formula  symmetry  system  expt.  functional  remark  theoretical band-gap energy [eV]
K$_{2}$VCl$_{3}$F  No. 71  (010) face, 12.2 Å thin film  -  r²SCAN  not the ground state  1.10
bismuth indium selenide (Bi$_{3}$InSe$_{6}$)  No. 36  (110) face, 8.9 Å thin film  Bi1.5In0.5Se3 (alloy, R-3m): band gap = 0.6 eV (film, optical)  HSE  -  1.83